Q: What does DFT (PBEsol) give for ZrMnRh$_2$ intermetallic (space group Fm$\bar{3}$m, no. 225)?
A: The volume is 15 A^3/atom.

Q: What does v2-sregTM give for N substituting for O in AuBiOS (space group Cmme) (25% N)?
A: The DOS near E$_F$ (about ±0.4 eV) is 0.217 states/eV per atom.

Q: What does r2SCAN+rVV10+SOC give for the (010) facet of Zr$_2$ZnAl intermetallic (space group Amm2, no. 38) (6.7 Å slab)?
A: The DOS near E$_F$ (about ±0.2 eV) is 0.865 states/eV per atom.

Q: What does DFT (r2SCAN) give for NaAgN$_2$O$_4$ (010) (space group Fdd2, no. 43) (8.3 Å slab)?
A: The theoretical smallest valence-to-conduction band gap at the same k-point is 2.231 eV.

Task: estimate the MACE-MPA-0 (machine-learned potential) result for V$_3$PdCu intermetallic (space group I4mm, no. 107).
Answer: stiffness matrix element C44 74.61 GPa, isotropic Poisson ratio (VRH) 0.349, longitudinal sound speed in the polycrystalline material 5.598 km/s, polycrystalline shear wave velocity 2.696 km/s and Debye temperature Θ$_D$ from the average sound velocity 379.0 K

Task: estimate the hybrid DFT (HSE06) result for laurionite-type SrHOI (110) (9.2 Å slab).
Answer: ionization energy 6.5 eV

Task: estimate the hybrid DFT (HSE06) result for a (110)-oriented slab of Pt$_3$Cu intermetallic (~10 Å thick ({100} of the parent cubic lattice), outermost Pt replaced by Ti).
Answer: net magnetization 0.4 μ_B/atom

Q: What does N12 give for HfPdSb (hafnium palladium antimonide) (space group P$\bar{6}$2m, no. 189)?
A: The volume is 19 A^3/atom.

Q: What does hybrid DFT (HSE06) give for Ru substituting for Ge in orthorhombic CuGeO3 (space group Pmma) (25% Ru) (remark: not the ground state)?
A: The theoretical width of the largest electronic gap close to E$_F$ is 1.726 eV, the theoretical energy of the lowest unoccupied state relative to the highest occupied state is 1.726 eV and the largest atomic spin magnetic moment is 0.739 μ_B.
When undoped CuGeO3 (orthorhombic chain germanate, Pmma) is measured, the band gap is 3.5 eV (optical absorption).

Task: estimate the DSH result for Ba$_2$Hf$_2$ZrO$_8$ (barium hafnium zirconium oxide) (space group C2/m, no. 12).
Answer: theoretical band-gap energy 7.0 eV

Task: estimate the optB88-vdW result for a neutral vacant tin site in SnSi$_6$ (tin silicide) (space group C2/m, no. 12) (tin-rich, 42 atoms/cell) (remark: doubtful: it includes the strain energy of another functional's geometry).
Answer: E$_f$ 2.6 eV

Q: What does vdW-DF3-opt1 give for Au$_2$GeBi$_2$ (010) (space group P$\bar{1}$, no. 2) (12.0 Å slab)?
A: The WF is 4.3 eV.

Task: estimate the DFT (r2SCAN) result for Ir$_2$Cu$_2$S$_5$O (space group P1, no. 1).
Answer: S–neighbour distance averaged over the 3 closest atoms 2.304 Å

Task: estimate the DFT (PBEsol) result for Sr$_2$SiO$_4$ (space group Fddd, no. 70).
Answer: static dielectric constant κ 9

Task: estimate the PBEsol+DMFT result for hexagonal NbB$_2$.
Answer: largest screened d-shell local moment in the paramagnetic phase 0.000 μ_B and maximum instantaneous local moment of a d shell 1.678 μ_B

Task: estimate the r2SCAN+D4 result for LaAuOS (space group Cmme, no. 67).
Answer: theoretical width of the largest electronic gap close to E$_F$ 1.239 eV and theoretical energy of the lowest unoccupied state relative to the highest occupied state 1.239 eV